Crystal, Symmetry, Case, Theory, Remark, Result, measured
Al1 Ga1 Nb1 Ti1, "Pmmm, no. 47", -, optB86b-vdW, -, density of states within about 0.2 eV of the Fermi level 0.565 states/eV per atom; mean Fermi velocity 4.742 10⁵ m/s, -
Ag5 Au1, "P6̄2m, no. 189", -, WC, -, density of states within about 0.2 eV of the Fermi level 0.294 states/eV per atom, -
rock-salt TaC, "Fm3̄m, no. 225", -0.8% biaxial strain parallel to (110), N12, -, "density of states within about 0.2 eV of the Fermi level 0.300 states/eV per atom; mean Fermi velocity 9.730 10⁵ m/s; Drude plasma energy (mean over directions) 8.457 eV; resistivity times mean free path, ρλ (mean over directions) 6.817 10⁻¹⁶ Ω m²; energy relative to the unstrained cell 3.197 meV/atom; mean in-plane stress, positive in tension -5.863 GPa", unstrained TaC (Fm-3m): plasma energy = 7.9 eV (fit to optical phase data)
CuSn2, Fm-3m, on the lattice of IrSn2, mBEEF, doubtful, density of states within about 0.2 eV of the Fermi level 0.454 states/eV per atom; mean Fermi velocity 11.26 10⁵ m/s, -
Au2 Sn1, "I4/mmm, no. 139", -, AM05, -, density of states within about 0.2 eV of the Fermi level 0.281 states/eV per atom, -
Al1 Mg2, "P6₃/mmc, no. 194", -, LDA (VWN)+SOC, -, density of states within about 0.2 eV of the Fermi level 0.424 states/eV per atom, -
Au2 In1 Sb1, "R3̄m, no. 166", uniaxial [11̄00] strain of +0.8%, HSEsol, -, "density of states within about 0.2 eV of the Fermi level 0.378 states/eV per atom; mean Fermi velocity 12.48 10⁵ m/s; energy relative to the unstrained cell -0.140 meV/atom; uniaxial stress, positive in tension -0.368 GPa", -
Ir1 O4 Pd1, "Cmmm, no. 65", "ε_biax = +2.25% in the (001) plane, all other strains zero", BLYP, -, density of states within about 0.2 eV of the Fermi level 0.818 states/eV per atom; spin polarisation near the Fermi level 4.26 %; largest spin moment on one atom 0.125 μB, -
Al1 Mo2 N4 W1, "P3m1, no. 156", -, DFT (r2SCAN), -, density of states within about 0.2 eV of the Fermi level 0.573 states/eV per atom, -
Ge1 Ir1 Ta1, "P6̄m2, no. 187", -, HISS+SOC, -, density of states within about 0.2 eV of the Fermi level 0.157 states/eV per atom, -
Ti2ZrN3, I4/mmm, on the lattice of Ti2NbN3, DFT (r2SCAN), -, density of states within about 0.2 eV of the Fermi level 0.351 states/eV per atom, -
3R-TaSe₂, "R3m, no. 160", under an applied pressure of 6 GPa, BEEF-vdW, -, density of states within about 0.2 eV of the Fermi level 0.788 states/eV per atom; mean Fermi velocity 2.790 10⁵ m/s, -
P1 Ti2, "P6̄2m, no. 189", -, WC, -, density of states within about 0.2 eV of the Fermi level 1.062 states/eV per atom, -
Cu5 Mg1, "R32, no. 155", -, DFT (r2SCAN), -, "density of states within about 0.2 eV of the Fermi level 0.289 states/eV per atom; Drude plasma energy (mean over directions) 7.542 eV; Drude plasma energy (in the basal plane) 7.334 eV; Drude plasma energy (along c) 7.942 eV; resistivity times mean free path, ρλ (mean over directions) 8.629 10⁻¹⁶ Ω m²; resistivity times mean free path, ρλ (in the basal plane) 9.037 10⁻¹⁶ Ω m²", -
tetragonal VIr, -, shear strain of +3.6% between the [110] and [001] directions, PBEsol+D3(BJ)-ATM, -, density of states within about 0.2 eV of the Fermi level 1.051 states/eV per atom; mean Fermi velocity 4.594 10⁵ m/s; energy relative to the unstrained cell 9.609 meV/atom; shear stress 6.460 GPa, -
Au2 Co1 Sc3, "P4/mmm, no. 123", cell parameters taken from Sc₃CoPd₂, DFT (r2SCAN), -, density of states within about 0.2 eV of the Fermi level 0.676 states/eV per atom, -
Cu1 Ni4 Zr1, "F4̄3m, no. 216", -, DFT (r2SCAN), -, "density of states within about 0.2 eV of the Fermi level 0.565 states/eV per atom; Drude plasma energy (mean over directions) 3.828 eV; resistivity times mean free path, ρλ (mean over directions) 11.93 10⁻¹⁶ Ω m²", -
Ta4ON, I-4m2, on the lattice of Ta4CN, DFT (r2SCAN), -, "density of states within about 0.2 eV of the Fermi level 0.412 states/eV per atom; Drude plasma energy (mean over directions) 4.622 eV; Drude plasma energy (in the basal plane) 4.827 eV; Drude plasma energy (along c) 4.181 eV; resistivity times mean free path, ρλ (mean over directions) 12.76 10⁻¹⁶ Ω m²; resistivity times mean free path, ρλ (in the basal plane) 12.40 10⁻¹⁶ Ω m²", -
ZrNi2Cu, P4/mmm, on the lattice of TiNi2Cu, DFT (r2SCAN), -, "density of states within about 0.2 eV of the Fermi level 0.332 states/eV per atom; mean Fermi velocity 4.585 10⁵ m/s; Drude plasma energy (mean over directions) 4.247 eV; Drude plasma energy (in the basal plane) 4.705 eV; Drude plasma energy (along c) 3.134 eV; resistivity times mean free path, ρλ (mean over directions) 15.13 10⁻¹⁶ Ω m²", -
Al1 As3 Ga2, "P3̄m1, no. 164", -, DFT (PBEsol), -, "density of states within about 0.2 eV of the Fermi level 0.491 states/eV per atom; Drude plasma energy (mean over directions) 7.266 eV; Drude plasma energy (in the basal plane) 7.304 eV; Drude plasma energy (along c) 7.190 eV; resistivity times mean free path, ρλ (mean over directions) 8.546 10⁻¹⁶ Ω m²; resistivity times mean free path, ρλ (in the basal plane) 8.428 10⁻¹⁶ Ω m²", -
TaAuAl, P-62m, -, DFT (LDA), -, density of states within about 0.2 eV of the Fermi level 0.674 states/eV per atom, -
Bi1 In1 O2 Y6, "Fm3̄m, no. 225", -, SCAN, -, density of states within about 0.2 eV of the Fermi level 0.895 states/eV per atom, -
Ag2 Al3 Sr1, "P6/mmm, no. 191", -, hybrid DFT (HSE06), -, density of states within about 0.2 eV of the Fermi level 0.254 states/eV per atom, -
In8 Pb1 Sn1, "C2/m, no. 12", -0.8% biaxial strain parallel to (010), hybrid DFT (HSE06), -, "density of states within about 0.2 eV of the Fermi level 0.396 states/eV per atom; mean in-plane stress, positive in tension -0.414 GPa", -